First-principles data

- orthorhombic ScBiS₃ (#62): r²SCAN average volume per atom 23.7 Å3/atom
- orthorhombic Be₂ZnTe₃ (#36): r²SCAN average volume per atom 24.5 Å3/atom
- monoclinic Cr₃O₅ (#15): r2SCAN+U average volume per atom 9.9 Å3/atom
- trigonal Ir₅Ag₃S₉ (#162): HSE average volume per atom 18.9 Å3/atom
- orthorhombic WRhO₄ (#65): r2SCAN+U average volume per atom 10.9 Å3/atom
- trigonal Ge₂As₂Se₅ (#164): r2SCAN+D4 average volume per atom 22.6 Å3/atom
- monoclinic Bi₂BaO₄ (#15): r2SCAN+rVV10 average volume per atom 20.8 Å3/atom
- tetragonal Tc₂MoHf₄ScO (#123): r²SCAN average volume per atom 16.9 Å3/atom
- Cs2PtSe16 (P-4b2): r2SCAN+rVV10 average volume per atom 29.6 Å3/atom
- Li2CaAs (R3m): r²SCAN average volume per atom 21.2 Å3/atom
- orthorhombic SnTm₂S₅ (#44): HSE average volume per atom 25.6 Å3/atom
- SrTeO3 (Pbcn): r2SCANh average volume per atom 19.2 Å3/atom [experimental value: SrTeO3 (C2): volume 17.89 Å³/atom (295 K, diffraction)]
- trigonal Ni₂CuLa₃O₉ (#165): r²SCAN average volume per atom 11.3 Å3/atom
- orthorhombic SnPtO₄ (#31): r²SCAN average volume per atom 12.9 Å3/atom
- Li2PdAg2 (P4/mmm): rev-vdW-DF2 average volume per atom 14.7 Å3/atom
- rhombohedral GaRu₄Ge₃ (#146): r2SCAN+rVV10 average volume per atom 14.0 Å3/atom